Simulation summary

Fe8Co4SiGe3 in P-43m | HISS (remark: doubtful: the cell isn't fully relaxed) | calculated Eg: 0.00 eV
Zn3InAlSe6 in R3 | r2SCAN | electron effective mass m*: 0.17 m_0
ordered HfBr2.5Cl0.5 in Amm2 | HISS | calculated Eg: 1.06 eV
VRuCoAl in P4mm | mBEEF | mean atomic volume: 12.5 Å^3/atom
TiRhCoGe in R3m, +1.6% (0001) biaxial strain, out-of-plane dimension fixed | PBEsol | mean nearest-neighbour distance: 2.551 Å | shortest bond length from Co to its first coordination sphere: 2.531 Å | maximum distance from Co to its first-shell neighbors: 2.623 Å
MnCo2PtNi4 in P4/mmm | LDA | magnetic moment per atom: 0.96 Bohr magnetons per atom
MgTiAg4 in Cmmm, under uniaxial strain of -1.5% in the [100] direction | MACE-MPA-0 (machine-learned potential) | mean atomic volume: 17.7 Å^3/atom
scandium oxyiodide (ScOI) in C2/m, -2% (100) biaxial strain | rVV10 | hole effective mass mh* harmonically averaged over directions: 0.672 m_0 | ΔE vs. the undeformed cell: 8.799 meV/atom | average in-plane stress (tensile positive): -3.218 GPa
WTeO6 in P3 | evGW0@r2SCAN | median of the optical transition energies: 6.984 eV
Ge4Sn2S3Te3 in P3m1 | r2SCAN | mean atomic volume: 26.0 Å^3/atom
KAgCl3 in C2/c | SCAN+rVV10 | ΔEf: -1.25 eV/atom
Na2ZnGeTe4 in I-4 | HSE06 | electron effective mass m*: 1.09 m_0
CdI3 in C2, +0.8% (100) biaxial strain | mBEEF | photon energy at which the absorption coefficient reaches 10 μm⁻¹: 2.585 eV | reflectance at 589 nm: 18.76 % | real part of the complex refractive index at 589 nm: 2.528 | imaginary refractive index (589 nm): 0.000 | real part of the complex refractive index at 193 nm: 2.108 | imaginary refractive index (193 nm): 0.559
Sr2OTe in P4/nmm, at p = 6 GPa | B3LYP | calculated minimum direct band gap: 3.105 eV | median of the optical transition energies: 7.402 eV
IrCuAl2 in Cmme | HSE06 | mean atomic volume: 13.3 Å^3/atom
PbFCl-type lanthanum fluorosulfide | r2SCAN | median of the optical transition energies: 6.802 eV
Bi8Te3 in R-3m, under uniaxial strain of -3% in the [0001] direction | SCAN+rVV10 | ΔE vs. the undeformed cell: 3.271 meV/atom | uniaxial tensile stress (negative in compression): -1.084 GPa
Cd3Zn2Se3Te2 in R3m, at p = 1 GPa | PBEsol | N(E) within ~0.2 eV of EF: 0.284 states/eV per atom
FeS6F2 in P-1, collinear AFM, moments changing sign from one (100) plane to the next | LDA | magnetic moment per atom: 0.00 Bohr magnetons per atom
YPt2Ge2 in P4/nmm | HISS+SOC | calculated Eg: 0.00 eV
GaGdO3 in Cmcm | PBEsol | mean atomic volume: 11.0 Å^3/atom
NaAg3HfTe4 in P-43m, +2.4% [001] uniaxial strain, lateral dimensions fixed | LDA | electron effective mass m*: 0.37 m_0
GaAlAsSb in P3m1, same cell size and shape as GaAlPSb | PBEsol | second-order elastic constant C44: 25.48 GPa | Poisson's ratio (Hill): 0.312 | polycrystalline longitudinal elastic wave velocity vl: 4.853 km s⁻¹ | shear sound speed (polycrystalline): 2.538 km s⁻¹ | Debye characteristic temperature from elastic data: 290.9 K
MnFe2PtNi2 in P4mm, +2% (001) biaxial strain | MACE-MPA-0 (machine-learned potential) | mean atomic volume: 12.9 Å^3/atom
tin monophosphide (SnP) in P-3m1 | HSE06+D3(BJ) | calculated Eg: 0.00 eV
Cu2FeGaSe4 in I-42m | MACE-MPA-0 (machine-learned potential) | mean atomic volume: 22.1 Å^3/atom
chalcopyrite magnesium silicon arsenide in I-42d, shear strain of +2.25% between the [100] and [001] directions | TASK | calculated Eg: 2.10 eV; vs experimental value: unstrained MgSiAs2 (I-42d): optical gap = 1.83 eV (at an unstated temperature)
TaMoN in P4/nmm | r2SCAN | second-order elastic constant C33: 526.2 GPa | second-order elastic constant C44: 148.7 GPa | Poisson's ratio (Hill): 0.266 | polycrystalline longitudinal elastic wave velocity vl: 6.566 km s⁻¹ | shear sound speed (polycrystalline): 3.710 km s⁻¹ | Debye characteristic temperature from elastic data: 531.0 K
Li2SrCrO4 in I-42m | r2SCAN | bulk modulus B0: 90 GPa
TaAlSi in P3112 | rev-vdW-DF2 | N(E) within ~0.2 eV of EF: 0.435 states/eV per atom
Sn4Si7C in Pm | PET-OMAD-S (machine-learned potential) | lowest optical phonon frequency at Γ (imaginary shown as negative): 39.96 1/cm
HfZr4Ag in P4/mmm | rMS-RPBEl | ΔEf: -0.04 eV/atom